MoReS4 (space group P-6m2), at 4 GPa
functional: PBE+D3(BJ)
relative volume variation: -5.626 %

TiSTe, sheet
functional: PBE
remark: doubtful
DOS within ~0.2 eV of E<sub>F</sub>: 0.353 states/eV per atom

Zr<sub>2</sub>TiSiO<sub>8</sub> (space group #65)
functional: rigid-ion Morse (force field)
B<sub>0</sub>: 266 GPa

BiScAl<sub>2</sub>O<sub>6</sub> (space group #121)
functional: PBEsol0
calculated VBM–CBM gap: 4.44 eV

Ga<sub>2</sub>AlAs<sub>3</sub> (space group #119)
functional: r²SCAN+D3(BJ)
hole conductivity effective mass (directional harmonic mean): 0.177 m_e
arithmetic mean of the Voigt and Reuss shear moduli: 46.80 GPa
Young's modulus (Voigt–Reuss–Hill average): 116.9 GPa
Voigt-Reuss-Hill Poisson ratio ν<sub>VRH</sub>: 0.249
empirically predicted hardness H<sub>V</sub>: 7.067 GPa

ordered In<sub>0.75</sub>Ga<sub>0.25</sub>Te<sub>0.5</sub>Se<sub>0.5</sub>, two-dimensional (2D) nanosheet
functional: PBEsol
remark: doubtful
electron affinity (EA): 4.36 eV

perovskite-type GdRh<sub>3</sub>B, [110]–[001] shear strain: +3%
functional: MACE-MPA-0 (machine-learned potential)
strain energy: 2.286 meV/atom
shear stress: 1.616 GPa

beta-SnSe
functional: rev-vdW-DF2
calculated minimum direct band gap: 0.310 eV
measured: SnSe (orthorhombic, Pnma): smallest direct gap 1.2 eV (300 K)

Sb<sub>2</sub>Se<sub>2</sub>Te (space group #166), (0001) biaxial strain, ε = -1%
functional: LDA
strain energy: 1.533 meV/atom
average of the two in-plane principal stresses (tension taken as positive): -0.919 GPa

ordered HgSe<sub>0.5</sub>S<sub>0.5</sub> (space group #115), (100) biaxial strain, ε = -2.4%
functional: Stillinger-Weber (force field)
strain energy: 8.956 meV/atom
average of the two in-plane principal stresses (tension taken as positive): -2.245 GPa

SiC (space group #194)
functional: non-SCC DFTB (tight binding)
volume per atom: 11.5 A^3/atom
measured: SiC (R3m): volume 10.36 Å³/atom (diffraction)

beta-tin Ge (space group I41/amd)
functional: PW91
DOS within ~0.2 eV of E<sub>F</sub>: 0.415 states/eV per atom
average Fermi velocity: 13.18 10⁵ m/s

ordered Sn<sub>0.5</sub>Ge<sub>0.25</sub>Si<sub>0.25</sub>O<sub>2</sub> (space group #6)
functional: PBE
effective mass of electrons: 0.22 m_e

BaSr<sub>2</sub>Mn<sub>2</sub>O<sub>7</sub> (space group #139)
functional: r2SCAN
net magnetization: 0.51 μ_B/atom

ordered CdS<sub>0.5</sub>Se<sub>0.5</sub> (space group #156), (0001) biaxial strain, ε = +2.25%
functional: PBE+D4
strain energy: 6.870 meV/atom
average of the two in-plane principal stresses (tension taken as positive): 1.788 GPa

ordered Ga<sub>0.5</sub>Al<sub>1.5</sub>O<sub>3</sub> (space group #8)
functional: GLLB-SC
effective mass of electrons: 0.41 m_e

cubic GeTe
functional: SevenNet-0 (machine-learned potential)
arithmetic mean of the Voigt and Reuss shear moduli: 35.97 GPa
Young's modulus (Voigt–Reuss–Hill average): 89.78 GPa
elastic stiffness coefficient c<sub>11</sub>: 169.4 GPa
elastic stiffness coefficient c<sub>12</sub>: 4.29 GPa
elastic stiffness coefficient c<sub>44</sub>: 19.04 GPa
measured: GeTe (R3m): shear modulus 23.4 GPa (ultrasonic pulse-echo time of flight); GeTe (rhombohedral, R3m): Young's modulus 58.5 GPa (ceramic, 300 K, derived from ultrasonic sound velocities)

TaWMo<sub>2</sub>P<sub>4</sub> (space group #25), (001) biaxial strain, ε = -0.8%
functional: r2SCAN
a-axis length: 3.185 Å
cell length b: 3.227 Å
c: 11.40 Å
crystal density: 9.647 g/cm^3
avg. NN distance r<sub>NN</sub>: 2.458 Å
minimum first-shell distance around Mo: 2.441 Å

Sn<sub>3</sub>N<sub>4</sub> (space group #220)
functional: PBE
wavenumber of the lowest-lying optical phonon at the Brillouin zone centre (negative if imaginary): 76.22 cm^-1

ordered Hf<sub>0.5</sub>Zr<sub>0.5</sub>SiO<sub>4</sub> (space group #119), (001) biaxial strain, ε = -3%
functional: PBEsol
remark: doubtful
strain energy: 27.08 meV/atom

yavapaiite-type BaMoP<sub>2</sub>O<sub>8</sub>
functional: PBEsol+U
net magnetization: 0.17 μ_B/atom

Ga2SbCl (space group P-6m2)
functional: r²SCAN+rVV10
DOS within ~0.2 eV of E<sub>F</sub>: 0.227 states/eV per atom

ordered GeS<sub>0.125</sub>Se<sub>0.875</sub> (space group #8), under uniaxial strain of -1.5% in the [010] direction
functional: rev-vdW-DF2
longest Se–neighbour distance in the first coordination sphere: 2.609 Å
average lateral strain: 0.690 %

ordered Mg<sub>0.5</sub>Zn<sub>0.5</sub>Se (space group #31)
functional: HSE06@PBE
calculated VBM–CBM gap: 2.90 eV

ordered Si<sub>0.5</sub>Ge<sub>0.5</sub> (space group #166), (11-20) biaxial strain, ε = -0.5%
functional: LDA
strain energy: 0.640 meV/atom
average of the two in-plane principal stresses (tension taken as positive): -1.000 GPa

Si2N2O (space group Cmc21), +3% uniaxial strain along [010]
functional: PBE
remark: without LO-TO splitting
ω<sub>max</sub>(Γ): 1047 cm^-1

ordered Zr<sub>0.5</sub>Ti<sub>0.5</sub>S<sub>1.5</sub>Se<sub>0.5</sub> (space group #156), under uniaxial strain of +2% in the [11-20] direction
functional: r²SCAN+D3(BJ)
calculated VBM–CBM gap: 0.18 eV

NbWV<sub>2</sub>O<sub>8</sub> (space group #35), spin-restricted
functional: LDA
remark: doubtful: it includes the strain energy of another functional's geometry
ΔE with respect to the FM-initialized state: -1.17 meV per V atom

VMnZnAl<sub>9</sub> (space group #187)
functional: PBE
DOS within ~0.4 eV of E<sub>F</sub>: 0.525 states/eV per atom
electron spin polarization in an energy window around E<sub>F</sub>: -14.87 %
maximum local spin moment: 1.763 Bohr magnetons

ordered LaAl<sub>1.5</sub>In<sub>0.5</sub> (space group #25)
functional: r2SCAN
DOS within ~0.2 eV of E<sub>F</sub>: 0.476 states/eV per atom

Ti<sub>2</sub>CrN<sub>3</sub> (space group #71)
functional: SevenNet-l3i5 (machine-learned potential)
formation energy: -1.29 eV atom⁻¹

CrOBr, sheet, -1.5% biaxial strain in its plane
functional: r2SCAN
maximum local spin moment: 2.888 Bohr magnetons